First-principles data

* Ag2Mn2O3 in No. 96: r²SCAN magnetization M 0.00 μB per atom
* Sn3SiC4 in No. 215: GW (G0W0@PBE) calculated band gap 2.23 eV
* TiMoS4 in No. 187, at a pressure of 6 GPa: LDA+SOC calculated band gap 0.00 eV
* tungstenite (tungsten disulfide) in No. 194: HSE calculated direct band gap 2.289 eV; vs measured: smallest direct gap 1.97 eV (spectroscopic ellipsometry)
* Si2GeC in No. 8, ε_[010] = +2%, uniaxial: MACE-MPA-0 (machine-learned potential) (remark: doubtful: it relaxed to a cell whose proportions differ from the given one's by over 8%) atomic volume 15.1 Å^3/atom
* Sc2YAlO6 in No. 146: MACE-MPA-0 (machine-learned potential) second-order elastic constant C44 81.91 GPa, Poisson's ratio (Voigt–Reuss–Hill average) 0.278, longitudinal wave speed cL in a polycrystal 7.840 km/s, transverse elastic wave velocity in the polycrystal 4.345 km/s, elastic Debye temperature θD 637.3 K
* Lu2O3 in R-3: CHGNet 0.3.0 (machine-learned potential) polycrystalline shear modulus in the Voigt-Reuss-Hill approximation 63.65 GPa, polycrystalline Young's modulus (Hill) 162.0 GPa, second-order elastic constant C11 259.1 GPa, second-order elastic constant C12 108.8 GPa, second-order elastic constant C13 60.25 GPa, second-order elastic constant C33 149.8 GPa; vs measured: Lu2O3 (Mn2O3 type, Ia-3): shear modulus 69.31 GPa (polycrystal, 293 K, 96% dense, resonance); Lu2O3 (cubic, Ia-3): Young's modulus 180 GPa
* tetragonal SrZrO3 in I4/mcm, +1.6% uniaxial strain along [001]: GGA-PBE electron effective mass m* 0.71 m₀
* BST50 (BaSrTi2O6) in No. 99, under biaxial strain of -0.8% in the (001) plane: GGA-PBE strain energy Es 1.338 meV atom⁻¹, average in-plane stress (tensile positive) -2.026 GPa
* Cd2SnGeO6 in No. 146: DFT-LDA calculated band gap 0.87 eV
* rock-salt lead telluride in No. 225, under biaxial strain of +1% in the (001) plane: WC atomic volume 33.9 Å^3/atom; vs measured: unstrained PbTe (Fm-3m): volume 33.36 Å³/atom (120 K, diffraction)
* SnHfSiO6 in No. 3, under biaxial strain of +1% in the (001) plane: GGA-PBEsol strain energy Es 0.944 meV atom⁻¹, average in-plane stress (tensile positive) 0.771 GPa
* Pt3Zn3AlSn in Amm2, at 6 GPa: GGA-PBE mean density of states in a window of roughly ±0.2 eV centred on EF 0.291 states/eV per atom
* strontium stannate (SrSnO3) in No. 74: r²SCAN formation energy per atom -2.48 eV per atom
* InGa3O6 in No. 146, (0001) biaxial strain, ε∥ = -2.4%, ε⊥ = 0: GGA-PBE calculated direct band gap 2.733 eV; vs measured: In0.5Ga1.5O3 (alloy, monoclinic beta-Ga2O3 type (dominant), C2/m): band gap 4.55 eV (film)
* PdHgPb4 in No. 97, ε_[001] = +1%, uniaxial: WC mean density of states in a window of roughly ±0.2 eV centred on EF 0.410 states/eV per atom
* Sr2Ga3Al5 in No. 3, ε_[001] = -1.2%, uniaxial: PBE+D3(BJ) mean density of states in a window of roughly ±0.2 eV centred on EF 0.227 states/eV per atom
* W2ReO9 in No. 123: GGA-PBE mean density of states in a window of roughly ±0.4 eV centred on EF 0.141 states/eV per atom
* Bi2Sb4Se2Te7 in No. 12, ε_[010] = +2.4%, uniaxial: DFT-LDA atomic volume 31.0 Å^3/atom
* CdSnO3 in Cm: GGA-PBE shortest Sn nearest-neighbor distance 2.003 Å
* Ag2NiSn in No. 225, at a pressure of 6 GPa: DFT-LDA mean density of states in a window of roughly ±0.2 eV centred on EF 0.452 states/eV per atom, mean Fermi speed 7.200 10⁵ m/s
* Na2Te in Fm-3m: PET-OMat-S (machine-learned potential) polycrystalline shear modulus in the Voigt-Reuss-Hill approximation 9.25 GPa, polycrystalline Young's modulus (Hill) 24.02 GPa, second-order elastic constant C11 31.38 GPa, second-order elastic constant C12 14.01 GPa, second-order elastic constant C44 9.65 GPa, Poisson's ratio (Voigt–Reuss–Hill average) 0.298
* Bi2Te in No. 164, under biaxial strain of -0.75% in the (0001) plane: DFT-LDA atomic volume 32.8 Å^3/atom
* HgZnTe2 in R3m, +3.6% biaxial strain in the (11-20) plane: PBE+D4 (remark: without LO-TO splitting) highest Γ-point phonon frequency 175 cm-1
* α-yttrium trialuminide, under biaxial strain of -1.2% in the (0001) plane: GGA-PBEsol calculated band gap 0.00 eV
* In4TeSe2S in P3m1: PBE+D3(BJ) (remark: doubtful: the gap is so narrow that the bands may be inverted) direction-averaged hole mass mh (harmonic mean) 0.189 m₀
* MgCdS2 in P3m1: GGA-PBEsol lowest optical-branch frequency at the BZ center (negative for an imaginary mode) 59.70 cm-1, one-third of the trace of the high-frequency dielectric tensor 5.027, long-wavelength refractive index n∞ averaged over polarisation directions 2.242
* YAlInN3 in P3m1: GGA-PBE calculated direct band gap 1.990 eV
* Ba2SiN2Cl2 in No. 12: HSE calculated band gap 3.87 eV
* CaMg2Mn2O7 in Cmc21: PBE+U lattice parameter a 17.95 Å, length of lattice vector b 5.176 Å, unit cell dimension c 5.368 Å
* Zn3SSeTe in No. 156: r²SCAN mass density 6.188 g/cc, mean NN distance 2.644 Å, lattice parameter a 3.779 Å, unit cell dimension c 9.436 Å, average distance from the Zn site to its 6 nearest neighbors 2.693 Å
* nitinol (TiNi) in No. 123: MEAM (force field) (remark: without LO-TO splitting) highest Γ-point phonon frequency 234 cm-1